Simulation summary

| compound | space group | case | functional | volume [Å³/atom] | observed |
|---|---|---|---|---|---|
| MnP-type FeAs | Pnma | -2.4% biaxial strain in the (010) plane | MACE-MPA-0 (machine-learned potential) | 13 | unstrained FeAs (Pnma): volume 13.81 Å³/atom (diffraction) |
| Ag8SnSe6 | Pmn21 | +1.5% biaxial strain in the (001) plane | r2SCAN | 23 | unstrained Ag8SnSe6 (Pmn21): volume 22.80 Å³/atom (diffraction) |
| AuCo4GaS8 | F-43m | P = 2 GPa | PET-OMat-S (machine-learned potential) | 16 | - |
| lithium scandate (LiScO2) | P4_12_12 | - | optB88-vdW | 13 | - |